First-principles data

orthorhombic RbSrCoO$_3$ (Cmce) was studied in PBE+U, where its formation enthalpy equals -2.04 eV per atom.

tetragonal BaCdPF (P4/nmm) was studied in GW (G0W0@PBE), where its calculated minimum vertical band gap equals 1.875 eV.

Within r²SCAN, monoclinic Ag$_2$CuSn (P2$_1$/m) ((001) biaxial strain, ε = +3%) (remark: doubtful) is found to have an energy difference ΔE with respect to the unstrained lattice of 6.439 meV atom⁻¹.

MnP-type PdSi (Pnma) was studied in PBEsol, where its volume equals 14.5 Å³/atom. Experimentally, PdSi (Pnma) has a volume of 14.51 Å³/atom (diffraction).

ThPtSn (F-43m) was studied in SCAN (remark: doubtful), where its direction-averaged hole mass m$_h$ (harmonic mean) equals 0.154 mₑ.

Within HSE06@PBE, tetragonal W$_3$MoO$_{12}$ (P4/mmm) (at 9 gigapascals) is found to have a calculated minimum vertical band gap of 1.924 eV.

half-Heusler MnCoSb (F-43m) was studied in PBE (remark: without LO-TO splitting), where its highest-frequency Γ mode without LO–TO splitting equals 243 1/cm.

monoclinic TaBiV$_2$O$_{10}$ (Pm) was studied in HSE06, where its calculated VBM–CBM gap equals 0.99 eV.

monoclinic Tl$_3$AsSe$_2$S (Cm) (-0.8% strain applied along the [001] axis) was studied in PBE0@PBE, where its calculated VBM–CBM gap equals 2.11 eV.

orthorhombic CoZnSiO$_4$ (Imma) was studied in LDA, where its largest on-site spin moment equals 2.369 μB and its direction-averaged hole mass m$_h$ (harmonic mean) equals 3.664 mₑ.

triclinic Ag$_2$PbP$_2$O$_7$ (P-1) (-3% strain along [100], no Poisson relaxation) was studied in PBEsol (remark: doubtful), where its direction-averaged hole mass m$_h$ (harmonic mean) equals 7.180 mₑ.

An atomically thin sheet of InGaSe$_2$ was studied in revTPSS (remark: doubtful), where its CBM depth below vacuum equals 4.34 eV.

Within PBE+D3(BJ), trigonal BiSb$_5$Te$_6$ (P3m1) ((0001) biaxial strain, ε = +1.6%) is found to have a volume of 32.0 Å³/atom.

Within PBEsol, orthorhombic Sb$_2$S (Cmce) (at 2 gigapascals) is found to have a volume of 23.7 Å³/atom.

Within SevenNet-0 (machine-learned potential), Ta5C6 (P63/mcm) (remark: without LO-TO splitting) is found to have a highest-frequency Γ mode without LO–TO splitting of 647 1/cm.

orthorhombic FeGe$_2$ (Fmmm) was studied in RPBE, where its near-Fermi-level density of states (DOS, window half-width ≈ 0.4 eV) equals 0.424 states/eV per atom and its largest on-site spin moment equals 1.339 μB. In the lab, FeGe2 (tetragonal Al2Cu type, I4/mcm) shows an ordered moment of 1.2 μB (for Fe).